C14H15NO5 (P1): calculated and measured properties

Volume. Calculations give 8.53 Å³/atom with r²SCAN+rVV10. In the lab it is 8.97 Å³/atom (223 K, diffraction).